{"formula": "Ba2La4As3N2", "sg": "I4/mmm", "case": "(101) facet, 4.8 Å thick film", "xc": "r2SCAN", "avg. NN distance r_NN [Å]": 2.606, "film thickness t from the outermost nuclear positions [Å]": 3.956, "minimum interatomic distance [Å]": 2.149}
{"formula": "Cd4HgO5", "sg": "I4/m", "case": "(001) facet, 4.7 Å thick film", "xc": "r2SCAN", "WF [eV]": 5.1}
{"formula": "SC16 gallium arsenide", "case": "P(Ga), 1/16 substitution", "xc": "HISS+SOC", "calculated widest DOS gap near the Fermi level E_F [eV]": 0.578, "calculated gap between the highest occupied and lowest unoccupied levels [eV]": 0.578, "experimental value": "undoped GaAs (zincblende, F-43m): band gap = 1.42 eV (297 K, earlier measurement quoted from literature)"}
{"formula": "Sc2Se3", "sg": "P21/m", "case": "(010) surface, 5.7 Å film", "xc": "r2SCAN+D3(BJ)-ATM", "EA [eV]": 4.2}
{"formula": "LaSc2NO2", "sg": "P-3m1", "xc": "HSE06", "DOS within ~0.4 eV of E_F [states/eV per atom]": 0.172}
{"formula": "NiVO4", "sg": "C2/c", "case": "(110) facet, 13.6 Å thick film", "xc": "PBEsol+DMFT", "largest paramagnetic-state d-shell local moment at long times [μ_B]": 1.757, "maximum short-time (τ = 0) d-shell moment [μ_B]": 1.830}
{"formula": "Fe3Pt4Ni2", "sg": "C2/m", "case": "(001) facet, 7.6 Å thick film", "xc": "PBEsol", "surface energy σ [J/m²]": 2.4}
{"formula": "W3B2", "sg": "P4/mbm", "case": "(101) facet, 7.0 Å thick film", "xc": "HSE06", "remark": "doubtful: it includes the strain energy of another functional's geometry", "surface energy σ [J/m²]": 3.6}
{"formula": "NaCu2H2Se2O10", "sg": "C2/m", "case": "Va(Cu)^0, vs. pure elements, 34 atoms/cell", "xc": "SevenNet-0+D3(BJ) (machine-learned potential)", "E_form [eV]": 3.9}
{"formula": "MgTa2Pd9", "sg": "P4/mmm", "case": "Mo(Ta), 1/8 substitution", "xc": "PBEsol", "DOS within ~0.4 eV of E_F [states/eV per atom]": 0.358, "DOS spin polarization near E_F [%]": 18.07, "maximum spin magnetic moment on a single atom [μ_B]": 1.149}
{"formula": "Hf2FeIr", "sg": "P4/mmm", "case": "Va(Fe)^0, vs. pure elements, 32 atoms/cell", "xc": "r2SCAN+rVV10", "E_form [eV]": 0.9}
{"formula": "sodium peroxide", "sg": "Immm", "case": "(100) facet, 12.5 Å thick film", "xc": "HSEsol", "calculated band gap [eV]": 3.1}
{"formula": "Fe4Co3", "sg": "I4/mmm", "case": "(100) surface, 7.0 Å film", "xc": "HSE06", "calculated band gap [eV]": 0.0}
{"formula": "Sr3PdCu", "case": "(010) film, about 8 Å thick (on the ordered crystal's own axes), with Ca for the outermost Sr", "xc": "r2SCAN", "calculated band gap [eV]": 0.0}
{"formula": "Y2CoNiO6", "sg": "R-3", "case": "Va(Co)^0, supercell size: 40 atoms", "xc": "HSE06", "calculated gap between the highest occupied and lowest unoccupied levels [eV]": 0.000, "cell spin magnetic moment [μ_B]": 7, "maximum spin magnetic moment on a single atom [μ_B]": 1.620}
{"formula": "CsRbScAgF6", "sg": "R3", "xc": "SevenNet-l3i5 (machine-learned potential)", "ΔH_f [eV/atom]": -3.0}
{"formula": "Bi2OS2", "sg": "Cmc21", "case": "Sb substituting for Bi (3-fold site), 1 in 12", "xc": "MACE-MPA-0 (machine-learned potential)", "remark": "doubtful: it relaxed to a cell whose proportions differ from the given one's by over 8%", "ΔE_sub [eV]": 0.1}
{"formula": "Au5BiS4", "sg": "P-1", "case": "(100) facet, 4.0 Å thick film", "xc": "r2SCAN", "avg. NN distance r_NN [Å]": 2.342, "film thickness t from the outermost nuclear positions [Å]": 3.307, "minimum interatomic distance [Å]": 2.285}
{"formula": "Au5Zn4Ge", "sg": "P4/mmm", "case": "(101) facet, 6.3 Å thick film", "xc": "HSE06", "remark": "doubtful: it includes the strain energy of another functional's geometry", "surface energy σ [J/m²]": 0.8}
{"formula": "Cu2SnCl6", "sg": "R-3", "case": "sheet, 2 layers", "xc": "r2SCAN+rVV10", "hole eff. mass (directional harmonic avg.) [m₀]": 2.155}
{"formula": "Y6Si2SbTe3", "sg": "P-1", "case": "Ga(Si), 1/6 substitution", "xc": "HSE06", "remark": "doubtful: it includes the strain energy of another functional's geometry", "ΔE_sub [eV]": 0.9}
{"formula": "Ti10B5CSi4", "sg": "Pm", "xc": "LDA", "remark": "doubtful: it includes the strain energy of another functional's geometry", "ΔH_f [eV/atom]": -0.6}
{"formula": "TaNb3V2C3", "sg": "P3m1", "case": "Va(Ta)^0, supercell size: 36 atoms", "xc": "PBEsol", "DOS within ~0.4 eV of E_F [states/eV per atom]": 0.629}
{"formula": "Ba2CdAsBi", "sg": "Cmc21", "case": "(100) facet, 9.4 Å thick film", "xc": "PBEsol+D3(BJ)", "IP [eV]": 3.3}